{"compound": "rhombohedral In₃AlP₂As₂", "space_group": "R3m", "method": "DFT-PBEsol", "volume per atom [Å³ per atom]": 25}
{"compound": "B2 CoAl", "space_group": "Pm-3m", "method": "DFT-PBE", "volume per atom [Å³ per atom]": 12}
{"compound": "Ta5NbN3", "space_group": "Cm", "system": "+2% biaxial strain in the (001) plane", "method": "MACE-MPA-0 (machine-learned potential)", "volume per atom [Å³ per atom]": 14}
{"compound": "hexagonal tantalum(IV) carbide", "space_group": "P6₃/mmc", "method": "DFT-PBEsol", "volume per atom [Å³ per atom]": 13, "measured": "TaC (Fm-3m): volume = 11.04 Å³/atom (diffraction)"}
{"compound": "rhombohedral dicesium oxide", "space_group": "R3̄m", "system": "(0001) in-plane biaxial strain of -1%", "method": "DFT (LDA)", "volume per atom [Å³ per atom]": 29, "measured": "unstrained Cs2O (R-3m): volume = 33.10 Å³/atom (diffraction)"}
{"compound": "wurtzite zinc monoselenide", "space_group": "P6₃mc", "method": "DFT-r2SCAN", "volume per atom [Å³ per atom]": 23, "measured": "volume = 22.39 Å³/atom (diffraction)"}
{"compound": "FeNi3ZnAl3", "space_group": "P4mm", "method": "DFT-PBE", "volume per atom [Å³ per atom]": 12}
{"compound": "Ge5Si", "space_group": "Imm2", "system": "+1.5% biaxial strain in the (001) plane", "method": "DFT (LDA)", "volume per atom [Å³ per atom]": 22}
{"compound": "rhombohedral Mn₂ZrTiO₆", "space_group": "R3", "system": "(0001) in-plane biaxial strain of +1.2%", "method": "MACE-MPA-0 (machine-learned potential)", "remark": "not the ground state", "volume per atom [Å³ per atom]": 12}
{"compound": "cubic Ag₂CdPb", "space_group": "Fm3̄m", "method": "DFT-PBE", "volume per atom [Å³ per atom]": 23}
{"compound": "tetragonal BaPbHf₂O₆", "space_group": "P4/mmm", "system": "(001) in-plane biaxial strain of -2.4%", "method": "DFT-PBEsol", "volume per atom [Å³ per atom]": 14}
{"compound": "monoclinic KLaAl₂As₂", "space_group": "Pm", "method": "PET-OMAD-S (machine-learned potential)", "volume per atom [Å³ per atom]": 30}
{"compound": "orthorhombic Fe₂PtPd", "space_group": "Pmmm", "method": "DFT (LDA)", "volume per atom [Å³ per atom]": 13}
{"compound": "rutile TiO2", "space_group": "P42/mnm", "method": "PW91", "volume per atom [Å³ per atom]": 11, "measured": "volume = 10.40 Å³/atom (diffraction)"}
{"compound": "pyrochlore Hg₂Nb₂O₇", "method": "DFT-PBE", "volume per atom [Å³ per atom]": 13}
{"compound": "6H-SiC", "space_group": "P63mc", "system": "started as P63mc", "method": "DFT (LDA)", "volume per atom [Å³ per atom]": 10, "measured": "volume = 10.36 Å³/atom (6-layer polytype, diffraction)"}